* Al8Mn4Hf [I4/mmm, tetragonal]: MACE-MPA-0 (machine-learned potential) volume 14 Å³/atom
* 2H-SiC [P63mc], -1.5% biaxial strain in the (10-10) plane: GFN1-xTB (tight binding) volume 11 Å³/atom; vs expt.: unstrained SiC (P63mc): volume = 10.34 Å³/atom (diffraction)
* A-type Y2O3 [P-3m1]: LDA (remark: doubtful: it includes the strain energy of another functional's geometry) formation energy -3.9 eV/atom; vs expt.: Y2O3 (C-type, Ia-3): formation enthalpy = -1905 kJ/mol, or -3.949 eV/atom
* HgMg2PAs [P3m1, trigonal]: PBE volume 21 Å³/atom
* L12 Pt3Mn: LDA (VWN) calculated band gap 0.0 eV
* alpha-quartz SiO2 [P3221]: rigid-ion Morse (force field) elastic constant C44 49.41 GPa, Poisson's ratio (Hill average) 0.105, longitudinal speed of sound in a polycrystal 5.932 km/s, transverse speed of sound in a polycrystal 3.939 km/s, elastic Debye temperature 550.2 K; vs expt.: C44 = 57.9 GPa (quartz, trigonal, single crystal), Poisson's ratio = 0.077 (quartz, single crystal, isotropic average), longitudinal speed of sound = 5.8 km/s (quartz), transverse speed of sound = 4.05 km/s (from the elastic constants, on a single crystal), Debye temperature = 563 K (from elastic constants, acoustic-resonance spectroscopy)
* V4FeSiC2 [I4/mcm]: PBE volume 11 Å³/atom
* BaPbSn2S4 [C2/m], +1% biaxial strain in the (010) plane: r2SCAN calculated smallest direct gap 1.200 eV
* Al2CuNi [P2/m, monoclinic], ε_biax = +0.5% in the (001) plane: WC calculated band gap 0.0 eV
* TaZrHfN3 [P-3m1, trigonal]: PBEsol density of states within about 0.4 eV of the Fermi level 0.362 states/eV per atom
* VTiGe2Si2 [F222, orthorhombic]: PET-MAD-S 1.6 (machine-learned potential) shear modulus (Hill average) 109.8 GPa, Young's modulus (Hill average) 260.2 GPa
* TiGeSiO6 [P2, monoclinic], -3% strain along [010], no Poisson relaxation: GLLB-SC calculated smallest direct gap 7.120 eV
* AuInCu6S4 [R-3, rhombohedral], ε_biax = -1.5% in the (10-10) plane: PBEsol (remark: doubtful: the cells may differ in a second way, such as a distortion that only some of them made, so their differences needn't come from the stated change) density 7.191 g/cm³, mean distance to the nearest neighbour 2.404 Å, shortest distance from Cu to its first shell of neighbours 2.343 Å, longest distance from Cu to its first shell of neighbours 2.623 Å, strain normal to the (10-10) plane 1.770 %
* alpha-VNaO3, ε_biax = -2% in the (001) plane: PBE (remark: doubtful) mean electron effective mass 4.81 m_e
* GaInCu2Se4 [I-4, tetragonal], ε_biax = -1.5% in the (001) plane: CHGNet 0.3.0 (machine-learned potential) volume 24 Å³/atom
* SnIn2La [P4/mmm, tetragonal], (110) biaxial strain, ε∥ = +1.5%, ε⊥ = 0: PBEsol (remark: doubtful: the k-mesh, or the interpolation on it, may be too coarse) density of states within about 0.2 eV of the Fermi level 0.643 states/eV per atom, mean Fermi velocity 4.767 10⁵ m/s
* MoGeSi [P2_1/m, monoclinic], uniaxial strain ∥ [100]: +1%: PET-OMat-S (machine-learned potential) energy relative to the unstrained cell 0.979 meV/atom, uniaxial stress, positive in tension 2.053 GPa
* TaAs [P63mc]: MACE-MPA-0 (machine-learned potential) volume 19 Å³/atom
* Cu2InGaO4 [Pnnm], +2% biaxial strain in the (100) plane: GLLB-SC mean electron effective mass 0.39 m_e
* Nb3Ta3C2P4 [P-3m1, trigonal]: PBEsol formation energy -0.5 eV/atom
* ordered Zr0.5Ti0.5Si [P2_1/m, monoclinic], ε_biax = -0.5% in the (010) plane: PBEsol density of states within about 0.2 eV of the Fermi level 0.297 states/eV per atom
* ordered Ta0.5Nb0.5P [P1, triclinic], Imm2 ordered phase: PBEsol density 8.989 g/cm³, mean distance to the nearest neighbour 2.515 Å
* ReYSi [P4/nmm, tetragonal]: PET-OMat-S (machine-learned potential) formation energy -0.5 eV/atom
* Li3PS4 [I-42m, tetragonal], external pressure of 5 GPa: PBEsol density 2.188 g/cm³, mean distance to the nearest neighbour 2.142 Å, shortest distance from P to its first shell of neighbours 2.035 Å, longest distance from P to its first shell of neighbours 2.035 Å, change in volume -10.82 %
* TiZrCaSrO6 [I-4, tetragonal], uniaxial strain ∥ [100]: -1%: LDA lattice constant c 8.004 Å, density 5.053 g/cm³, mean distance to the nearest neighbour 2.052 Å, shortest distance from Ti to its first shell of neighbours 1.929 Å, longest distance from Ti to its first shell of neighbours 1.946 Å, mean transverse strain 0.264 %
* NbMo2N3 [P-6m2], +1% biaxial strain in the (10-10) plane: PBEsol density of states within about 0.4 eV of the Fermi level 0.431 states/eV per atom, energy relative to the unstrained cell 4.210 meV/atom, mean in-plane stress, positive in tension 6.996 GPa
* ScInB2S6 [R-3, rhombohedral]: r2SCAN volume 19 Å³/atom
* B20 NiSi [P2_13, cubic], -4.5% strain along [111], no Poisson relaxation: MACE-MPA-0 (machine-learned potential) energy relative to the unstrained cell 22.24 meV/atom, uniaxial stress, positive in tension -14.95 GPa
* Ta2O5 [Cm, monoclinic], uniaxial strain ∥ [001]: -0.8%: PBE volume 13 Å³/atom; vs expt.: unstrained Ta2O5 (Pmmm): volume = 12.73 Å³/atom (diffraction)
* LiGaMo2O8 [P-1], -2.4% biaxial strain in the (010) plane: r2SCAN lowest optical phonon at the zone centre (negative if imaginary) 77.03 cm⁻¹, mean electronic relative permittivity 3.662, long-wavelength refractive index (mean over directions) 1.914
* In2AlGaTe6 [P1]: mBJ hole mass (harmonic mean over directions) 0.470 m_e
* FePdAs2Se2 [P21], at 5 GPa: PBE0 calculated band gap 1.7 eV